Calculated properties

[r²SCAN+D4] Ge₂Sb₄Te₃ (P3̄m1): mass per unit volume = 5.96 g cm⁻³, decomposition energy ΔEd (compound minus competing phases) = 51 meV per atom, DOS at the Fermi level = 0.03 per eV per atom
[r2SCAN meta-GGA] BiIn3Te6 (P-1): atomic volume = 38.6 Å³ per atom
[HSE06 hybrid DFT] BaAgO₂ (P4/mmm): mass per unit volume = 6.88 g cm⁻³, decomposition energy ΔEd (compound minus competing phases) = 75 meV per atom
[r2SCAN meta-GGA] BaSr₂Mn₄Hg₂As₄ (I4/mmm): largest site-resolved magnetic moment = 3.87 μB, spontaneous magnetization = 0.00 T, spin polarization ratio at the Fermi energy (absolute value) = 0.00 %, ferromagnetic stabilization energy relative to the lowest competing magnetic order = -370 meV per magnetic atom
[r2SCAN meta-GGA] TiNi₆Ge (P4/mmm): mass per unit volume = 8.76 g cm⁻³, cohesive energy Ec = 4.91 eV atom⁻¹, DOS at the Fermi level = 0.328 per eV per atom
[r2SCAN meta-GGA] tetragonal Mo₅Si₃: magnetic moment per atom = 0.00 μB/atom
[HSE06 hybrid DFT] β-B₂O₃ (Cmc2₁): calculated smallest direct band-gap energy Eg,dir = 10.89 eV
[r2SCAN meta-GGA] ZrPt3 (R-3m): atomic volume = 16.3 Å³ per atom [observed: ZrPt3 (Pm-3m): volume = 15.88 Å³/atom (diffraction)]